First-principles data

formula  symmetry  case  theory  result  expt.
MnPtNi6  P4/mmm  -  DFT (PBE)  unit-cell parameter a 3.610 Å; unit cell dimension c 7.248 Å; density ρ 10.59 g/cm³; mean nearest-neighbor separation 2.532 Å; mean interatomic distance between platinum and its 12 nearest neighbouring atoms 2.578 Å  -
Hf2SnGeO8  #71  Ta substituting for Hf (TaHf), 1 in 6  DFT (r2SCAN)  unit-cell parameter a 6.245 Å; lattice constant b 6.670 Å; unit cell dimension c 6.679 Å; ⟨d⟩ from the doped site to its 6 NNs 2.014 Å; ΔV_atom/V_atom 0.104 %  -
ordered Si0.5Ge0.5  #156  -  DFT (PBEsol)  unit-cell parameter a 3.922 Å; unit cell dimension c 9.587 Å  -
TiSi2O6  #21  Ta substituting for Ti (TaTi), 1 in 4  DFT (PBEsol)  unit-cell parameter a 5.072 Å; lattice constant b 9.578 Å; unit cell dimension c 5.927 Å; ⟨d⟩ from the doped site to its 4 NNs 1.902 Å; ΔV_atom/V_atom 0.718 %  -
ordered NiGe0.5Si0.5  #26  -  DFT (PBE)  unit-cell parameter a 3.450 Å; lattice constant b 5.731 Å; unit cell dimension c 5.249 Å  -
WMoSe4  Pmmn  -  PBE+D3(BJ)  unit-cell parameter a 3.277 Å; lattice constant b 12.74 Å; unit cell dimension c 5.677 Å; density ρ 8.347 g/cm³; mean nearest-neighbor separation 2.529 Å; mean interlayer distance 6.369 Å  -
HfTiGe2Si2  #5  -  DFT (PBE)  unit-cell parameter a 5.059 Å; lattice constant b 8.645 Å; unit cell dimension c 5.114 Å; density ρ 7.304 g/cm³; mean nearest-neighbor separation 2.646 Å; ∠(a, c) of the conventional cell 119.6 °  -
SnO2  P3121  -  DFT (PBEsol)  unit-cell parameter a 5.236 Å; unit cell dimension c 6.248 Å; density ρ 5.062 g/cm³; mean nearest-neighbor separation 1.951 Å; minimum interatomic distance 1.951 Å  SnO2 (rutile, P42/mnm): density 6.994 g/cm³
Mg5CdO6  #12  -  DFT (PBE)  unit-cell parameter a 10.21 Å; lattice constant b 3.065 Å; unit cell dimension c 8.744 Å  -
ordered Ga0.4Al0.6  #71  -  DFT (PBEsol)  unit-cell parameter a 2.894 Å; lattice constant b 4.127 Å; unit cell dimension c 14.04 Å; density ρ 4.363 g/cm³; mean nearest-neighbor separation 2.792 Å; minimum interatomic distance 2.792 Å  -
Al2Se2ClBr  #25  Te substituting for Br (TeBr), under -1.2% of biaxial strain in the (001) plane (on the ordered crystal's own axes), 1 in 4  PBE+D3(BJ)  unit-cell parameter a 3.487 Å; lattice constant b 5.110 Å; unit cell dimension c 7.634 Å; ⟨d⟩ from the doped site to its 2 NNs 2.620 Å; ΔV_atom/V_atom 1.815 %  -
ζ′-Au5Sn  -  -  DFT (r2SCAN)  unit-cell parameter a 5.149 Å; unit cell dimension c 14.44 Å  a = 5.092, c = 14.333 Å (diffraction)
ordered Hf0.2Zr0.8  #187  Y substituting for Hf (YHf), 25% Y  DFT (r2SCAN)  unit-cell parameter a 3.253 Å; unit cell dimension c 25.82 Å; ⟨d⟩ from the doped site to its 12 NNs 3.319 Å; ΔV_atom/V_atom 1.725 %  -
Ga3Te2Se  Cm  As substituting for Te (site 1 of 4), 12.5% As  PBE+D3(BJ)  unit-cell parameter a 16.45 Å; lattice constant b 4.010 Å; unit cell dimension c 10.16 Å; ⟨d⟩ from the doped site to its 3 NNs 2.467 Å; ΔV_atom/V_atom -2.868 %  -
ordered Hf0.75Zr0.25Se2  #164  Cl substituting for Se (ClSe) (site 3 of 4), 1 in 24  PBE+D3(BJ)  unit-cell parameter a 3.707 Å; unit cell dimension c 24.31 Å; ⟨d⟩ from the doped site to its 3 NNs 2.689 Å; ΔV_atom/V_atom -0.537 %  -
ordered Ta0.5Nb0.5P  #44  -  DFT (r2SCAN)  unit-cell parameter a 3.320 Å; lattice constant b 3.332 Å; unit cell dimension c 11.47 Å  -
CuIn2S4  #227  -  DFT (PBEsol)  unit-cell parameter a 10.45 Å; density ρ 4.912 g/cm³; mean nearest-neighbor separation 2.367 Å; mean interatomic distance between copper and its 4 nearest neighbouring atoms 2.272 Å  -
monoclinic zinc diphosphide  -  Ag substituting for Zn (AgZn) (site 1 of 2), 12.5% Ag  DFT (PBE)  unit-cell parameter a 9.043 Å; lattice constant b 7.358 Å; unit cell dimension c 7.489 Å; ⟨d⟩ from the doped site to its 4 NNs 2.481 Å; ΔV_atom/V_atom 0.746 %  -
ordered AlSe0.625S0.375  #6  Ge substituting for Al (GeAl) (site 7 of 8), 1 in 16  PBE+D3(BJ)  unit-cell parameter a 6.320 Å; lattice constant b 3.654 Å; unit cell dimension c 16.09 Å; ⟨d⟩ from the doped site to its 4 NNs 2.496 Å; ΔV_atom/V_atom -1.112 %  -
SrCu2Sb2  #67  Ag substituting for Cu (AgCu) (5-fold site), 1 in 12  DFT (PBE)  unit-cell parameter a 6.511 Å; lattice constant b 6.531 Å; unit cell dimension c 10.98 Å; ⟨d⟩ from the doped site to its 5 NNs 2.843 Å; ΔV_atom/V_atom 1.470 %  -
Tl3ClBr2  #187  Se substituting for Br (SeBr), 1 in 8  DFT (PBEsol)  unit-cell parameter a 4.372 Å; unit cell dimension c 11.92 Å; ⟨d⟩ from the doped site to its 6 NNs 3.103 Å; ΔV_atom/V_atom -2.788 %  -
moissanite-6H (silicon carbide)  -  Ga substituting for Si (GaSi) (site 1 of 3), 1 in 24  DFT (PBEsol)  unit-cell parameter a 3.084 Å; unit cell dimension c 15.19 Å; ΔV_atom/V_atom 0.757 %  -
Ga2AsBi  #21  under -1.5% of biaxial strain in the (110) plane (on the ordered crystal's own axes)  DFT (PBE)  unit-cell parameter a 5.996 Å; lattice constant b 6.175 Å; unit cell dimension c 6.049 Å  -
HfNb3C4  R-3m  -  DFT (PBEsol)  unit-cell parameter a 3.171 Å; unit cell dimension c 31.08 Å  -